PtF4 (Fdd2) by optB88-vdW (remark: doubtful: it relaxed to a cell whose proportions differ from the given one's by over 8%) → energy of formation -1.44 eV/atom; vs experiment: formation enthalpy -1.412 eV per atom (at 298 K, by solution calorimetry)